First-principles data

monoclinic Pt3Ni7 [#12] was studied in PET-OMat-S (machine-learned potential), where its incompressibility equals 212 GPa.

Within DFT (PBEsol), monoclinic Hf2Ta3NbW2Si4 [#6] is found to have an incompressibility of 215 GPa.

When CrB4 (Pnnm) is measured, the bulk modulus is 232 GPa. orthorhombic chromium tetraboride [#71] was studied in DFT (PBEsol), where its incompressibility equals 291 GPa.

HfNbAu [P4/nmm] was studied in DFT (PBEsol), where its incompressibility equals 167 GPa.

Within DFT (PBEsol), Cd3Hg3SeTe5 [P3m1] is found to have an incompressibility of 42 GPa.

Within PET-OMAD-S (machine-learned potential), tetragonal CaY2Zn2 [#127] is found to have an incompressibility of 46 GPa.

La3YCo2In2 [Cm] was studied in PET-OMat-S (machine-learned potential), where its incompressibility equals 45 GPa.

Within r2SCAN meta-GGA, cubic V6IrAu [#200] is found to have an incompressibility of 230 GPa.

tetragonal Cs4KAu5 [#123] was studied in WC, where its incompressibility equals 17 GPa.

orthorhombic AuAg4Al [#65] was studied in DFT (PBEsol), where its incompressibility equals 128 GPa.

orthorhombic SrHN [#63] was studied in SevenNet-0 (machine-learned potential) (remark: doubtful: the cell is unstable against strain in DFT), where its incompressibility equals 40 GPa.

rhombohedral BaLa3 [#166] was studied in PET-OMAD-S (machine-learned potential), where its incompressibility equals 18 GPa.